Simulation summary

| Crystal | Space group | System | Functional | Remark | Result | observed |
|---|---|---|---|---|---|---|
| Ga2ZnAu2 | P-3m1 | - | DFT-r2SCAN | - | density of states N(E) averaged over approximately EF ± 0.2 eV 0.247 states/eV per atom; direction-averaged Drude plasma frequency 6.240 eV; unscreened plasma energy in the basal plane 6.199 eV; Drude plasma frequency for light polarized along c 6.320 eV; (ρλ)_avg over directions 13.60 10⁻¹⁶ Ω m²; (ρλ)_ab 14.21 10⁻¹⁶ Ω m² | - |
| MgAg2Al2 | C2/m | at 3 GPa | DFT-PBEsol | - | mean atomic volume 16.7 Å^3/atom | - |
| Ti2TaGe | Fm-3m | on the lattice of Ti2TaSn | DFT-r2SCAN | - | theoretical band gap 0.00 eV | - |
| PbZrY | P4/nmm | - | SevenNet-0 (machine-learned potential) | without LO-TO splitting | top zone-centre optical mode 128 1/cm | - |
| CoCr2 | Fd-3m | - | PET-OMat-S (machine-learned potential) | - | mean atomic volume 11.5 Å^3/atom | - |
| Ge6SSeTe4 | P3m1 | biaxially strained by -1% in the (0001) plane | LC-ωPBE | - | theoretical min. direct gap 3.823 eV | - |
| CaBa2B2Se5S | P1 | - | DFT-HSE06 | - | theoretical band gap 2.65 eV | - |
| InYCu | P63/mmc | - | DFT-HSE06 | - | mean atomic volume 21.9 Å^3/atom | - |
| ordered ZnS0.25Se0.25Te0.5 | Cm | -1.5% uniaxial strain parallel to [010] | DFT (LDA) | - | mean atomic volume 23.5 Å^3/atom | - |
| lead metatantalate (PbTa2O6) | P4/mmm | - | DFT-r2SCAN | - | orientationally averaged electronic relative permittivity εr,∞ 5.467; direction-averaged n(0) 2.338; double refraction (ne − no) -0.062 | - |
| magnesium telluride (MgTe) | R-3m | -3% uniaxial strain parallel to [11-20] | PET-OMAD-S+D3(BJ) (machine-learned potential) | - | mean κ_lat (T = 300 K) 3.807 W/m·K; lattice thermal conductivity perpendicular to the c axis at 300 K 4.755 W/m·K; phonon thermal conductivity along the c-axis at 300 K 1.910 W/m·K; average κL at 300 K (isotopically pure) 3.889 W/m·K | - |
| Sc2C | Fd-3m | on the lattice of Hf2C | DFT-HSE06 | doubtful | theoretical band gap 0.28 eV | - |
| ordered Cd0.25Hg0.75Se0.5S0.25Te0.25 | Cm | - | PET-OMAD-S (machine-learned potential) | - | mean atomic volume 29.1 Å^3/atom | - |
| GaTi6Sb | Pm-3 | - | PBEsol+DMFT | - | largest screened d-shell local moment in the paramagnetic phase 0.314 μB; largest instantaneous d-shell magnetic moment 1.685 μB; mass enhancement m*/m 1.326 | - |
| ordered Ge2.5Si0.5N4 | F-43m | biaxially strained by -1.5% in the (111) plane | DFT-PBEsol | - | minimum optical phonon frequency ω_min at the Γ point (imaginary modes negative) 145.4 1/cm; mean κ_lat (T = 300 K) 55.32 W/m·K; lattice thermal conductivity perpendicular to the c axis at 300 K 55.13 W/m·K; phonon thermal conductivity along the c-axis at 300 K 55.71 W/m·K; average κL at 300 K (isotopically pure) 58.88 W/m·K | - |
| SnZrBa2O6 | Fm-3m | - | PET-OMat-S (machine-learned potential) | - | mean κ_lat (T = 300 K) 7.106 W/m·K; average κL at 300 K (isotopically pure) 7.179 W/m·K | - |
| yttrium pentaphosphide (YP5) | P21/m | -0.8% uniaxial strain parallel to [010] | DFT-HSE06 | - | minimum optical phonon frequency ω_min at the Γ point (imaginary modes negative) 107.4 1/cm | - |
| Cu2InGaSe2S2 | Fmm2 | - | DFT-HSE06 | - | theoretical min. direct gap 1.109 eV | Cu2InGaSe2S2 (alloy, I-42d): band gap 1.56 eV (nanostructure, 295 K, optical absorption) |
| ordered Cs0.5K0.5AgO2 | C2 | biaxially strained by -1% in the (001) plane | DFT-r2SCAN | - | mean atomic volume 22.4 Å^3/atom | - |
| Cs2KRbAg2P2 | Pm | - | AM05 | - | formation enthalpy -0.27 eV per atom | - |
| ordered Mg0.25Cd0.75Se0.25Te0.75 | Pmm2 | -2% uniaxial strain parallel to [010] | optPBE-vdW | - | theoretical min. direct gap 0.659 eV | - |
| Cu3Sn | P63/mmc | -1% biaxial strain in the (0001) plane | DFT-r2SCAN | - | average in-plane normal stress (+ tensile, − compressive) -1.834 GPa | - |
| tantalum tetraboride (TaB4) | P63/mmc | - | DFT-r2SCAN | - | basal-plane resistivity due to electron-phonon scattering at 300 K 29.36 uOhm cm; c-axis ρe-ph at 300 K 7.143 uOhm cm; dimensionless electron–phonon coupling λel-ph 0.488; 300 K electron mean free path 7.864 nm | - |
| AgPt2Pd2Sr | Imm2 | - | DFT-HSE06 | - | density of states N(E) averaged over approximately EF ± 0.2 eV 0.402 states/eV per atom | - |